Computed values

1. NaRbSeO4 (I-4): GGA-PBEsol average volume per atom 21.8 Å3/atom
2. monoclinic Ti3HfO8 (Pm, #6): MACE-MPA-0 (machine-learned potential) (remark: doubtful) average volume per atom 18.2 Å3/atom
3. tetragonal AgSr2LiO4 (P4/mmm, #123), -3% uniaxial strain along [001]: r2SCAN+rVV10 average volume per atom 13.4 Å3/atom
4. trigonal TeSbI (P3m1, #156): rVV10 average volume per atom 37.3 Å3/atom [experimental value: TeSbI (C2/m): volume 34.63 Å³/atom (diffraction)]
5. tetragonal CdAgCuSiTe4 (I-4, #82): HSE average volume per atom 29.9 Å3/atom
6. Cs2NaInBr5Cl (I4mm): r²SCAN average volume per atom 34.0 Å3/atom
7. Ni2AuIn (P4/mmm): DFT-LDA average volume per atom 13.8 Å3/atom
8. AlN (Fm-3m), -1.5% biaxial strain in the (111) plane: MEAM (force field) average volume per atom 8.3 Å3/atom [experimental value: unstrained AlN (P63mc): volume 10.43 Å³/atom (diffraction)]
9. tetragonal AlCd8 (I4/mmm, #139): HSE average volume per atom 21.8 Å3/atom
10. rhombohedral Al3PdCa2 (R-3m, #166): DFT-LDA average volume per atom 19.0 Å3/atom
11. trigonal Ga2Al2P3As (P3m1, #156): SevenNet-0 (machine-learned potential) average volume per atom 21.5 Å3/atom
12. rhombohedral Zr2NaSbTe2 (R-3m, #166): MACE-MPA-0 (machine-learned potential) average volume per atom 27.6 Å3/atom